Simulation summary

Within r2SCAN+D3(BJ), Al2TeSe in R3m is found to have an electron band mass of 0.39 mₑ.
Within r2SCAN, Sn6PAs3 in R-3m (at a pressure of 0.5 GPa) (remark: doubtful) is found to have an average DOS within approximately ±0.2 eV of the Fermi level of 0.260 states/eV per atom.
Cu2FeSiTe4 in Fmm2 (ε_biax = +0.8% in the (001) plane) was studied in PBEsol, where its maximum local spin moment equals 2.801 Bohr magnetons, its strain energy equals 0.600 meV per atom and its average in-plane normal stress (+ tensile, − compressive) equals 0.528 GPa.
Within PET-OMat-S (machine-learned potential), Ta2CrCN2 in P-6m2 is found to have a GH of 168.4 GPa, a Young's modulus (Voigt–Reuss–Hill average) of 420.2 GPa, an elastic constant C11 of 485.1 GPa, an elastic constant C12 of 141.0 GPa, an elastic constant C13 of 147.2 GPa and an elastic constant C33 of 684.1 GPa.
TiSn2Si3O12 in P2 (ε_biax = -1% in the (100) plane) was studied in rigid-ion Morse (force field), where its volume per atom equals 16 Å³ per atom.
δ-dinickel silicide (+1% strain along [001], no Poisson relaxation) was studied in PBEsol, where its average nearest-neighbor distance equals 2.307 Å, its shortest center-to-vertex distance in the Ni coordination polyhedron equals 2.300 Å and its longest Ni bond length in the first coordination shell equals 2.695 Å.
Ge2Au2Te5 in P3m1 (P3m1 atomic arrangement with 14% mixed pairs) was studied in PBEsol, where its mass per unit volume equals 8.607 g/cm3, its average nearest-neighbor distance equals 2.805 Å, its lattice parameter along the a axis equals 4.101 Å and its c-axis lattice parameter equals 31.18 Å.
A sheet of TiSe2 (-1.5% biaxial strain in its plane) was studied in r2SCAN (remark: without LO-TO splitting), where its top zone-centre optical mode equals 323 cm⁻¹.
Within PBEsol, sederholmite (nickel monoselenide) (ε_biax = +2% in the (0001) plane) is found to have an out-of-plane strain normal to (0001) of -1.893 %.
FeCo2 in P-6m2 was studied in PBEsol (remark: doubtful: the run may have ended in a false, metastable or unconverged electronic or spin state), where its net magnetization equals 1.5 μB per atom.
Within PBE, Sn3GeSi2N8 in C2 (+0.8% axial strain in the [010] direction) is found to have a lattice parameter along the a axis of 9.833 Å, a b of 7.256 Å, a c-axis lattice parameter of 6.845 Å, a mass per unit volume of 5.573 g/cm3, an average nearest-neighbor distance of 1.823 Å and a shortest center-to-vertex distance in the Ge coordination polyhedron of 1.910 Å.
Within PBE, Ta2NbCN2 in P3m1 is found to have an average DOS within approximately ±0.2 eV of the Fermi level of 0.410 states/eV per atom, a direction-averaged Drude plasma frequency of 3.869 eV, an intraband plasma energy for polarisation parallel to the basal plane of 4.635 eV, a c-axis Drude plasma frequency of 1.389 eV, an orientation-averaged ρλ product of 14.18 10⁻¹⁶ Ω m² and an ab-plane ρ × λ of 9.901 10⁻¹⁶ Ω m².
Within PBE, Co3Zn2 in R-3m ((11-20)-layered antiferromagnetic order) is found to have a volume per atom of 12 Å³ per atom.
Within PBE+D3(BJ), InGaAl2O6 in Cm (ε_biax = +1% in the (001) plane) is found to have a theoretical bandgap energy of 1.9 eV.
In experiments on GaAs (F-43m), the highest zone-centre phonon is 268.2 cm⁻¹ (far-infrared ellipsometry). rock-salt GaAs in Fm-3m was studied in GFN1-xTB (tight binding) (remark: without LO-TO splitting), where its top zone-centre optical mode equals 105 cm⁻¹.
In the lab, BaMnSb2 (I4/mmm) shows an ordered moment of 3.95 μB (for Mn, at 4 K, by neutron diffraction, on a single crystal). BaMnSb2 in I4/mmm (at a pressure of 3 GPa) was studied in WC, where its maximum local spin moment equals 3.713 Bohr magnetons.
RuAl2 in I4/mmm was studied in PBE (remark: without LO-TO splitting), where its top zone-centre optical mode equals 436 cm⁻¹.
HfSiO4 (hafnium(IV) silicate) in P-3m1 (at a pressure of 1 GPa) was studied in PBE, where its electron band mass equals 0.79 mₑ.
fluorite-type Al2Cu was studied in LDA (VWN) (remark: doubtful: it includes the strain energy of another functional's geometry), where its energy per atom referenced to the I4/mcm structure equals -24.94 meV per atom.
Within PBEsol, Cd2Hg2STe3 in Pm (biaxially strained by +2.4% in the (100) plane, cell otherwise fixed) is found to have an average nearest-neighbor distance of 2.721 Å, a shortest center-to-vertex distance in the Hg coordination polyhedron of 2.602 Å and a longest Hg bond length in the first coordination shell of 2.899 Å.
Within AM05, Ba2TiMnO6 in P4/mmm (remark: not the ground state) is found to have a net magnetization of 0.3 μB per atom.
Within SCAN, HfZrTi2S8 in P2/m is found to have a theoretical smallest direct gap of 0.559 eV.
GaAlSb2 in R3m was studied in PBE+D3(BJ), where its volume per atom equals 29 Å³ per atom.
Within RPBE, Hg2PF in R3m is found to have an average DOS within approximately ±0.2 eV of the Fermi level of 0.209 states/eV per atom and an average Fermi velocity of 5.298 10⁵ m/s.
Within PBEsol, MgHgZnS3 in P3m1 is found to have a lattice parameter along the a axis of 3.971 Å, a c-axis lattice parameter of 9.815 Å, a mass per unit volume of 4.788 g/cm3, an average nearest-neighbor distance of 2.403 Å, a shortest center-to-vertex distance in the Mg coordination polyhedron of 2.434 Å and a longest Mg bond length in the first coordination shell of 2.435 Å.
Na2Mg2CS in P4mm was studied in GW (G0W0@LDA), where its theoretical bandgap energy equals 1.3 eV.
Within PBEsol, InGaAlP3 in P3m1 (ε_biax = +1% in the (0001) plane) is found to have an out-of-plane strain normal to (0001) of -0.540 %.
Y2Si2O7 in P21/m was studied in LDA (remark: doubtful: it includes the strain energy of another functional's geometry), where its heat of formation equals -3.6 eV/atom.
Within PBEsol, a two-dimensional structure of Sn3PbS2Se2 (in-plane strain: +1.5%, biaxial) is found to have a strain energy of 3.066 meV per atom and an average in-plane stress (tensile positive) of 0.826 N/m.
Within PBE, 2H-copper scandium oxide in P63/mmc (biaxially strained by -3% in the (0001) plane, cell otherwise fixed) is found to have a strain energy of 22.13 meV per atom and an average in-plane normal stress (+ tensile, − compressive) of -9.185 GPa.
Ga2B3N4As in R3m was studied in r2SCAN+rVV10, where its theoretical bandgap energy equals 0.0 eV.
NaNS2 in Imm2 was studied in PBE, where its mass per unit volume equals 1.668 g/cm3, its average nearest-neighbor distance equals 1.845 Å, its lattice parameter along the a axis equals 5.071 Å, its b equals 6.850 Å, its c-axis lattice parameter equals 5.797 Å and its first-shell ⟨d⟩ at the S site equals 1.640 Å.